With PBE, we obtain for the (100) surface of α-cristobalite SiO2 (P41212) (7.6 Å film) an electron affinity of 2.49 eV. Measurements on SiO2 (amorphous) find an electron affinity of 0.9 eV (298 K).

Calculations on a sheet of Ta2ZnS4 (P-3m1) (1 layer) with PBE+D3(BJ) yield a cleavage energy of 0.58 J/m².

Calculations on Ag<sub>3</sub>TaS<sub>2</sub>Te<sub>2</sub> (Cmm2, #35) with LDA yield a hole mass (harmonic mean over directions) of 0.423 m_e.

With PBEsol, we obtain for RuPdNiSi<sub>6</sub> (I4mm, #107) a density of states within about 0.2 eV of the Fermi level of 0.267 states/eV per atom.

Calculations on Ga<sub>4</sub>AlP<sub>4</sub>As (R3m, #160) with PBEsol yield a hole mass (harmonic mean over directions) of 0.215 m_e, a shear modulus (Hill average) of 49.57 GPa, a Young's modulus (Hill average) of 123.8 GPa, an elastic constant C11 of 157.6 GPa and an elastic constant C12 of 49.63 GPa.

With r2SCAN, we obtain for neutral antisite Ge on the Ga sublattice (6-fold site) in GaAlGeO<sub>5</sub> (Pc, #7) (32-atom cell, from the pure elements) (remark: doubtful: it includes the strain energy of another functional's geometry) a formation energy of 2.93 eV.

With HSE06@PBE, we obtain for ilmenite-type ZnSnO<sub>3</sub> a calculated widest gap near the Fermi level of 3.276 eV and a calculated gap between filled and empty levels of 3.276 eV. As measured, ZnSnO3 (R-3) has an optical gap of 3.7 eV (at an unstated temperature, by optical absorption).

With LDA, we obtain for ZrTiSi<sub>2</sub>(100) surface (Pmn2<sub>1</sub>, #31) (5.6 Å film) (remark: doubtful: it includes the strain energy of another functional's geometry) a surface energy of 2.16 J/m².

Calculations on Au with PBEsol yield a volume of 17.3 Å³ per atom. In the lab, it shows a volume of 16.88 Å³/atom (293 K, diffraction).

With PBE, we obtain for PtSn<sub>4</sub> (Ccce, #68) a density of states within about 0.2 eV of the Fermi level of 0.343 states/eV per atom.

Calculations on Sn<sub>3</sub>SiGe<sub>4</sub> (P3m1, #156) with PBE yield a lattice constant a of 4.259 Å and a lattice constant c of 14.21 Å.

Calculations on a nanosheet of Hf<sub>2</sub>ZrSSe<sub>5</sub> (Cm, #8) (1 layer) with rev-vdW-DF2 yield an electron affinity of 5.20 eV.